Simulation summary

Task: estimate the PBEsol result for paraelectric lithium metaniobate (at a pressure of 3 GPa).
Answer: lattice parameter a 5.150 angstrom, cell parameter along the c axis 13.57 angstrom, volumetric mass density 4.726 g/cc, mean nearest-neighbor separation 1.945 angstrom, shortest Li nearest-neighbour distance 1.938 angstrom and first-shell Li bond distance (max.) 1.938 angstrom
In the lab, LiNbO3 (R-3c) at ambient pressure shows a = 5.138, c = 13.499 Å (diffraction). In the lab, LiNbO3 (trigonal, R3c) at ambient pressure shows a density of 4.64 g/cm³ (X-ray density).

Q: What does r2SCAN give for Sn2SSe3 (space group P-3m1) (P-3m1 order with 25% unlike pairs) (remark: doubtful: it includes the strain energy of another functional's geometry)?
A: The E_f is -0.4 eV/atom.

Q: What does LDA give for rock salt yttrium(III) nitride (under uniaxial strain of -3% in the [110] direction)?
A: The V/N is 14 A^3/atom.
As measured, unstrained YN (Fm-3m) has a volume of 14.65 Å³/atom (diffraction).

Q: What does PBE give for zinc blende magnesium selenide?
A: The shear modulus (VRH average) is 15.67 GPa, the Young's modulus (Voigt–Reuss–Hill average) is 42.07 GPa, the elastic tensor component C11 is 57.16 GPa, the elastic tensor component C12 is 38.18 GPa and the elastic tensor component C44 is 21.93 GPa.

Q: What does WC give for AgCu2Sn (space group Fm-3m)?
A: The V/N is 15 A^3/atom.

Q: What does HSE06@PBE give for O6Si2Sn (space group C2) (biaxially strained by +2.4% in the (100) plane)?
A: The calculated VBM–CBM gap is 5.2 eV.

Q: What does CHGNet 0.3.0 (machine-learned potential) give for CoTa2O6 (cobalt(II) tantalate) (space group C2/m) (remark: without LO-TO splitting)?
A: The highest phonon wavenumber at q = 0 (without LO–TO splitting) is 805 cm^-1.

Task: estimate the PBE+U result for TbMnO3 (terbium manganite) (space group Pnma).
Answer: V/N 12 A^3/atom
In experiments on it, the volume is 11.43 Å³/atom (diffraction).